DFT results

Within GGA-PBEsol, orthorhombic MgGa2SnN4 [No. 25] (uniaxial [010] strain of -3.6%) is found to have an average volume per atom of 12.4 Å^3/atom. rhombohedral Co2NiMoO6 [No. 146] was studied in EV93, where its magnetic moment equals 0.40 μB/atom. Within HISS+SOC, trigonal Ru4Cu5Al3 [No. 156] is found to have a calculated band gap of 0.00 eV. monoclinic ZrV3O8 [No. 8] was studied in HSE, where its magnetic moment equals 0.25 μB/atom. monoclinic Co3Ru7 [No. 12] was studied in PET-OMat-S (machine-learned potential), where its average volume per atom equals 12.8 Å^3/atom. MgHf5 [P-62m] (on the lattice of MgAg5) was studied in HSE12, where its calculated band gap equals 0.00 eV. Within GGA-PBEsol, trigonal Li2NbF6 [No. 149] is found to have a heat of formation of -2.94 eV per atom. cubic FeTi2S4 [No. 216] (biaxially strained by +3% in the (111) plane) was studied in LAK, where its electronic density of states near the Fermi level (within about 0.4 eV) equals 0.728 states/eV per atom, its spin polarization around the Fermi energy equals 33.35 % and its max. atomic spin moment m_s equals 3.176 Bohr magnetons. Within HSE, hexagonal MoWN4 [No. 187] (biaxially strained by +2% in the (11-20) plane) is found to have a lattice parameter a of 2.928 Å, a unit-cell parameter c of 15.76 Å, a calculated density of 9.686 g/cm³, a ⟨d_NN⟩ of 1.642 Å, a minimum distance from W to its nearest neighbors of 2.090 Å and a longest W–X distance (X = first-shell neighbor) of 2.120 Å. Within AM05, tetragonal BaMg2LaMn [No. 123] is found to have a heat of formation of 0.25 eV per atom. Within r²SCAN, SbF3 [P63/mmc] is found to have a median photon energy hν for optical transitions of 7.033 eV. Within HSE, cubic perovskite potassium niobate (external pressure of 8 GPa) is found to have a calculated direct gap E_g,dir of 3.655 eV. Within HSE, tetragonal LaVO4 [I41/amd] (-2% uniaxial strain along [100]) is found to have a calculated band gap of 4.48 eV. In the lab, LaVO4 (P21/c) shows an optical gap of 3.4 eV (roughly, from a Tauc plot that assumes an indirect gap, at room temperature, by diffuse reflectance, on a polycrystal). CsCl-type lead sulfide was studied in HSE, where its electronic density of states near the Fermi level (within about 0.2 eV) equals 0.153 states/eV per atom and its mean magnitude of the group velocity on the Fermi surface equals 3.907 10⁵ m/s. trigonal InGeO3 [No. 162] was studied in GGA-PBEsol, where its hole effective mass (harmonic mean over directions) equals 0.801 m0, its arithmetic mean of the Voigt and Reuss shear moduli equals 43.36 GPa, its Young's modulus (Voigt–Reuss–Hill average) equals 114.6 GPa, its elastic tensor component C11 equals 206.5 GPa and its elastic tensor component C12 equals 84.18 GPa. rhombohedral HgZnS2 [No. 160] was studied in PBEsol+D3(BJ), where its heat of formation equals -0.54 eV per atom.